HSE06 hybrid DFT run on zinc-blende InP (space group F-43m), on the r2SCAN+rVV10 structure (remark: on the structure from r²SCAN+rVV10) finished: electronic permittivity = 9.07 [measured: electronic permittivity = 9.61 (zincblende, from oscillator fit, infrared reflectance)]
DFT (PBE) run on ZrTe3O8 (space group No. 206) finished: electronic permittivity = 4.57
r2SCAN+D3 run on ZnTm2BaO5 (space group No. 62) finished: electronic permittivity = 4.18
BLYP run on green phase CuTm2BaO5 finished: electronic permittivity = 6.21
revPBE run on PbO (plumbous oxide) (space group No. 129) (remark: it relaxed far from the starting structure) finished: electronic permittivity = 3.25
DFT (PBEsol) run on magnesium aluminium oxide spinel finished: electronic permittivity = 3.12 [measured: electronic permittivity = 2.95 (square of refractive index, labelled sodium D line)]
PBE+D3 run on SrGa2O4 (strontium gallate) (space group No. 14) finished: electronic permittivity = 3.42
r2SCAN with independent particles and HSE06's gap run on cubic dimagnesium silicide, on the r2SCAN structure finished: electronic permittivity = 13.2 [measured: electronic permittivity = 13.3 (300 K, quoted from Madelung's handbook)]
RPBE run on Bi4O9B2 (space group No. 14) (remark: it relaxed far from the starting structure) finished: electronic permittivity = 4.85
r2SCAN+D3 run on α-antimony tritelluride finished: electronic permittivity = 38.3 [measured: electronic permittivity = 32.5 (along c)]
PBE0 run on dolomite calcium magnesium dicarbonate (space group No. 148) finished: electronic permittivity = 2.57
r2SCAN meta-GGA run on gray elemental selenium, on the r2SCAN+D4 structure finished: electronic permittivity = 9.76 [measured: electronic permittivity = 7 (gray (trigonal), in the basal plane, high frequency)]